1. Hf3TiO8 (Amm2): r2SCAN meta-GGA (remark: doubtful: it includes the strain energy of another functional's geometry) formation energy from the elements -3.59 eV atom⁻¹
2. Y$_3$Sc$_2$InN$_6$ (P3m1): DFT (PBE) volume per atom 13.3 Å³ per atom
3. Be$_4$I$_5$Br$_3$ (P1), at a pressure of 1.5 GPa: PBEsol+D3(BJ)+SOC directional harmonic mean hole mass ⟨1/m$_h$*⟩⁻¹ 0.673 mₑ
4. CoSbO$_3$ (P4mm): DFT-LDA (remark: doubtful: it includes the strain energy of another functional's geometry) formation energy from the elements -1.26 eV atom⁻¹
5. AlP$_2$N$_3$ (C2/m), (001) in-plane biaxial strain of +0.5%: rev-vdW-DF2 maximum first-shell N–neighbour separation r$_{max}$ 1.887 Å, relative change in the (001) interplanar spacing -0.514 %
6. Ce4Se3O4 (Amm2): DFT (PBEsol) largest single-site spin moment (m$_{max}$) 0.653 Bohr magnetons
7. perovskite barium metastannate: DFT (PBEsol) ρ 7.140 g cm⁻³, mean nearest-neighbour (NN) spacing 2.239 Å, lattice constant a 4.135 Å, average of the 5 shortest interatomic distances from the Ba site 2.924 Å [lab value: density = 7.24 g/cm³, a = 4.117 Å (cubic)]
8. niobium(II) oxide (NbO) (Pm$\bar{3}$m), (001) in-plane biaxial strain of -2%: r2SCAN meta-GGA volume per atom 12.1 Å³ per atom [lab value: unstrained NbO (Pm-3m): volume = 12.44 Å³/atom (diffraction)]